K3RbAg2Sb2 in Pm by r²SCAN => mean atomic volume 35.2 Å³/atom
Lu4Si3GeS4 in I-42m by MACE-MPA-0 (machine-learned potential) => mean atomic volume 18.8 Å³/atom
TiWPtAl3 in Amm2, -1% [010] uniaxial strain by GGA-PBEsol => mean atomic volume 14.9 Å³/atom
Rb2Na2SeTe in P4mm by PET-MAD-S 1.6 (machine-learned potential) => mean atomic volume 33.9 Å³/atom
Nb2VMn3 in P4/mmm, (110) biaxial strain, ε = +2% by SOGGA => mean atomic volume 13.3 Å³/atom
W2TaB2 in P4/mbm by r²SCAN => mean atomic volume 11.8 Å³/atom
10H-zinc sulfide by r2SCAN+D3(BJ)-ATM => mean atomic volume 19.4 Å³/atom [measured: volume 19.76 Å³/atom (10-layer polytype, diffraction)]
ScCo2Sn in Fm-3m by HSE (remark: doubtful) => mean atomic volume 16.3 Å³/atom [measured: volume 14.81 Å³/atom (diffraction)]
HfNb2WP4 in Pmm2 by HSE => mean atomic volume 15.8 Å³/atom
Y2Sc3N5 in C2/m by r²SCAN => mean atomic volume 12.7 Å³/atom
GeBiTe2Se in C2, +1% biaxial strain in the (001) plane by LDA => mean atomic volume 30.4 Å³/atom
211 MAX phase Ta2AlC by HSE => mean atomic volume 14.2 Å³/atom